According to r²SCAN, the (11-20) surface plane of MgHfAs2 [R3m, #160] (9.5 Å thin film) has a theoretical bandgap of 0.00 eV.
According to r²SCAN, a film with its surfaces parallel to the (001) planes of Au4Cu2Zn3 (roughly 12 angstroms thick, using the ordered phase's crystallographic axes, outermost gold atoms replaced by cadmium) has a theoretical bandgap of 0.00 eV.
According to r²SCAN, the (110) surface of Cr4Al [I4/m] (9.0 Å film) has a theoretical bandgap of 0.00 eV.
At the BEEF-vdW level, the (110) surface plane of Ni2AuCu [P4mm, #99] (7.7 Å thin film) shows a theoretical bandgap of 0.00 eV.
At the r2SCAN+rVV10 level, the (110) surface of NbNi4Al5 [P4/mmm] (8.1 Å film) shows a theoretical bandgap of 0.00 eV.
According to HSE06, the (11-20) surface plane of Ba2SeTe [R-3m, #166] (9.5 Å thin film) has a theoretical bandgap of 2.53 eV.
According to LDA, Pd5Sn [R32, #155] has a theoretical bandgap of 0.00 eV.
At the vdW-DF2 level, Y2SnS [I41/amd] shows a theoretical bandgap of 0.00 eV.
At the PBEsol level, the (100) surface of KNa4I5 [I4/mmm] (9.3 Å film) shows a theoretical bandgap of 3.24 eV.
At the PBEsol level, the (101) surface plane of Ba2Zn [I4/mcm, #140] (13.7 Å thin film) shows a theoretical bandgap of 0.00 eV.
At the WC level, a film with its surfaces parallel to the (0001) planes of Pt2In3 (around 11 angstroms thick, outermost indium swapped out for zinc) shows a theoretical bandgap of 0.00 eV.
According to r²SCAN, YRh2Zn4 [P42/mnm, #136] has a theoretical bandgap of 0.00 eV.
At the PBEsol level, KNa2P [Pmmn, #59] shows a theoretical bandgap of 0.29 eV.
At the vdW-DF2 level, ScPdIn2 [C2/m, #12] shows a theoretical bandgap of 0.00 eV.
At the HSE06 level, a film with its surfaces parallel to the (110) planes of LaIn (around 14 angstroms thick, outermost indium swapped out for cadmium) shows a theoretical bandgap of 0.00 eV.
At the HSE06 level, a (10-10) film of ScZr2Zn6 (about 13 Å thick ({11-20} on the underlying hexagonal axes)) shows a theoretical bandgap of 0.00 eV.
According to HSE06, the (010) surface plane of HgZn3SSe3 [Cm, #8] (4.0 Å thin film) has a theoretical bandgap of 2.97 eV.
At the vdW-DF3-opt1 level, BaCaCu2Si2 [P-3m1, #164] shows a theoretical bandgap of 0.00 eV.
According to PBEsol, the (100) surface plane of LaMnRuP2 [I-4m2, #119] (8.0 Å thin film) has a theoretical bandgap of 0.00 eV.
According to HSE06, the (100) surface of Pd8Cu2In [C2/m] (13.2 Å film) has a theoretical bandgap of 0.00 eV.
At the sX-LDA level, the (100) surface of Cs4RhO4 [I4/m] (17.2 Å film) (remark: not the ground state) shows a theoretical bandgap of 1.18 eV.
According to LDA, the (010) surface plane of CuSn2As3 [Cc, #9] (18.7 Å thin film) has a theoretical bandgap of 0.00 eV.
According to r²SCAN, LaAl2Ge2 [P-3m1] has a theoretical bandgap of 0.00 eV. Experimentally, LaAl2Ge2 (P-3m1) has a band gap of 0 eV (a metal, no gap).
At the HSE06 level, the (010) surface of CoCu4Al5 [C2/m] (6.0 Å film) shows a theoretical bandgap of 0.00 eV.
At the HSE06 level, the (100) surface plane of La2NiGaSi2 [Imm2, #44] (8.3 Å thin film) shows a theoretical bandgap of 0.00 eV.
According to HSE06, Hf4NbMoC6 [Amm2] has a theoretical bandgap of 0.00 eV.
At the HISS level, the (100) surface plane of Fr2TaOCl5 [I4mm, #107] (10.6 Å thin film) shows a theoretical bandgap of 4.67 eV.
According to HSE06, the (010) surface plane of Ti6CoCu5 [Cmm2, #35] (6.5 Å thin film) has a theoretical bandgap of 0.00 eV.
According to HSE06, the (11-20) surface of Ti2C [P-3m1] (9.1 Å film) has a theoretical bandgap of 0.00 eV.
According to HSE12s, the (10-10) surface plane of Rh2NiIn3 [P-3m1, #164] (11.6 Å thin film) has a theoretical bandgap of 0.00 eV.
At the HSE06 level, the (100) surface plane of MgCd2Hg2Te5 [Imm2, #44] (9.2 Å thin film) shows a theoretical bandgap of 1.83 eV.
At the HSE06 level, an atomically thin sheet of MoVPt2Se8 [P2, #3] (2 ML) (remark: doubtful: the cells may differ in a second way, such as a distortion that only some of them made, so their differences needn't come from the stated change) shows a theoretical bandgap of 0.85 eV.